Computed values

SevenNet-0 (machine-learned potential) gives titanium cobalt nickel silicide (TiCoNiSi6) [I4mm, No. 107] a wavenumber of the lowest-lying optical phonon at the Brillouin zone centre (negative if imaginary) of 99.35 cm^-1.
r²SCAN gives the (010) surface plane of tantalum niobium telluride (Ta2NbTe6) [C2/m, No. 12] (7.2 Å thick film) (remark: doubtful: it includes the strain energy of another functional's geometry) a specific surface energy of 0.5 J m⁻².
GGA-PBEsol predicts that Cl substituting for O (ClO) in gadolinium sesquioxide [Ia-3, No. 206] (site fraction 1/24) has a substitutional energy of 3.7 eV.
GGA-PBE predicts that scandium niobium indium carbide (ScNbInC) [P63mc, No. 186] has a wavenumber of the lowest-lying optical phonon at the Brillouin zone centre (negative if imaginary) of 60.00 cm^-1.
PBE+D3(BJ) predicts that a nanosheet of tin copper oxide (SnCuO2) [P4mm, No. 99] (number of layers: 2) has an E_vac − EF of 5.1 eV.
SevenNet-l3i5 (machine-learned potential) gives Au substituting for Ir (AuIr) in Co3IrGeSi3 [R3, No. 146] (site fraction 1/4) a substitutional energy of 2.6 eV.
GGA-PBEsol predicts that CuAu-ordered In0.5Ga0.5Sb (remark: doubtful: it includes the strain energy of another functional's geometry) has a formation energy referenced to the F-43m phases of InSb and GaSb of 14.91 meV per atom.
HSE predicts that gallium scandium nitride (GaSc2N3) [P3m1, No. 156] has a computed maximum bandgap in the neighbourhood of the Fermi energy of 3.206 eV and a computed E_LUMO − E_HOMO of 3.206 eV.
rev-vdW-DF2 gives Sb substituting for Mo (SbMo) in ordered W0.5Mo0.5Se2 [P-6m2, No. 187] (site fraction 1/4) a unit-cell parameter a of 3.394 Å, a lattice constant c of 12.86 Å, an average bond length at the dopant site (6 nearest neighbors) of 2.683 Å and a lattice volume change on a per-atom basis of 4.037 %.
GGA-PBE predicts that a neutral Ge vacancy defect (VGe) in magnesium germanium diphosphide [I-42d, No. 122] (32-atom host supercell) has a computed maximum bandgap in the neighbourhood of the Fermi energy of 0.902 eV and a computed E_LUMO − E_HOMO of 0.902 eV. Measurements on undoped MgGeP2 (sphalerite, F-43m) find a band gap of 2.0 eV.
HSE06@PBE predicts that a nanosheet of GeBiSbTe4 [R3m, No. 160] (layer count 1) (remark: doubtful) has an EA of 4.1 eV.
rSCAN gives neutral P on the In site (PIn) in ordered InP0.5As0.5 [P-4m2, No. 115] (32-atom simulation cell, with respect to the elemental phases) (remark: doubtful: it includes the strain energy of another functional's geometry) an E_f of 2.7 eV.
MACE-MPA-0+D3(BJ) (machine-learned potential) predicts that InAlO3 [R3c] has a bulk modulus of 173 GPa.
GGA-PBEsol gives ordered Sn0.5Si0.25Ge0.25O2 [Immm, No. 71] a bulk modulus of 200 GPa.
MACE-MPA-0 (machine-learned potential) predicts that neutral interstitial O (O_i) in indium gallium phosphide (InGa2P3) [I-4m2, No. 119] (30-atom simulation cell, with respect to the elemental phases) has an E_f of -1.5 eV.
LDA gives a nanosheet of 4H-gallium monoselenide (layer count 1) a computed direct gap Eg,dir of 1.990 eV. Experimentally, GaSe (P63mc) has a band gap of 3.0 eV (film, 2 layers, 77 K, scanning tunnelling spectroscopy).
r²SCAN predicts that a (001)-oriented film of indium metal (≈13 Å thick, In → W substitution at the outermost In sites) (remark: doubtful) has a DOS near EF (about ±0.2 eV) of 0.779 states/eV per atom.
GGA-PBE predicts that a neutral Cd interstitial (Cd_i) in Cd3SSe2 [I-4m2, No. 119] (30-atom simulation cell, with respect to the elemental phases) (remark: doubtful: it includes the strain energy of another functional's geometry) has an E_f of 2.3 eV.
HSEsol gives the (100) surface plane of stishovite (silicon(IV) oxide) (6.3 Å thick film) a computed direct gap Eg,dir of 6.472 eV. In the lab, bulk SiO2 (P42/mnm) shows an optical gap of 8.75 eV (single crystal, 290 K, optical absorption threshold).
vdW-DF2 predicts that HfTi2CN2 [P3m1, No. 156] has a DOS near EF (about ±0.4 eV) of 0.359 states/eV per atom.
GGA-PBEsol predicts that Hf2Zr4Ni3Pt3Ge6 [P-4m2] has an effective mass of electrons of 0.60 m_e.
LDA predicts that ordered Sc0.5Al0.5B5N6 [Imm2, No. 44] has an effective mass of electrons of 0.69 m_e.
PET-MAD-S 1.6 (machine-learned potential) gives Nb4As3N [C2, No. 5] an ω_max(Γ) of the simulation cell of 429.4 cm^-1.
PW91 predicts that W substituting for Zr (WZr) in ordered Hf0.25Zr0.5Ti0.25N [P4/mmm, No. 123] (with 25% tungsten) has a DOS near EF (about ±0.4 eV) of 0.391 states/eV per atom.
GGA-PBEsol gives a neutral Si vacancy defect (VSi) in ordered Ge0.5Si0.5O2 [C2221, No. 20] (24-atom host supercell) a computed maximum bandgap in the neighbourhood of the Fermi energy of 2.246 eV and a computed E_LUMO − E_HOMO of 1.230 eV.
LDA+SOC gives a (001)-oriented film of intermetallic MgPt2Al (ca. 10 Å thick, in the ordered crystal's own setting) (remark: doubtful) a DOS near EF (about ±0.2 eV) of 0.400 states/eV per atom.
SCAN predicts that intermetallic Co2CuAg [P-6m2, No. 187] has a DOS near EF (about ±0.4 eV) of 0.547 states/eV per atom, a spin polarisation of the electronic states near the Fermi level of -49.43 % and a largest local magnetic moment (spin contribution) of 1.932 μB.
GGA-PBEsol gives Sn substituting for Bi (SnBi) in rhombohedral bismuth iron oxide (site fraction 1/6) a computed maximum bandgap in the neighbourhood of the Fermi energy of 0.444 eV and a computed E_LUMO − E_HOMO of 0.000 eV.
PBE+D3(BJ) gives a neutral S vacancy defect (VS) (site 1 of 2) in tantalum disulphide [R-3m, No. 166] (24-atom host supercell) a DOS near EF (about ±0.4 eV) of 0.445 states/eV per atom.
GGA-PBE gives intermetallic Pd4Au3Ag2In3 [Imm2, No. 44] a DOS near EF (about ±0.4 eV) of 0.349 states/eV per atom.
r²SCAN predicts that CoPdNiSi6 [P3m1] (remark: doubtful) has a DOS near EF (about ±0.4 eV) of 0.177 states/eV per atom.
GGA-PBEsol gives V2TaMoC4 [C2/m] a unit-cell parameter a of 9.943 Å, a b lattice parameter of 3.011 Å, a lattice constant c of 5.254 Å, a density of 9.149 g/cm3, an average nearest-neighbor distance ⟨dNN⟩ of 2.081 Å and an angle between the a and c axes of the conventional cell of 99.92 °.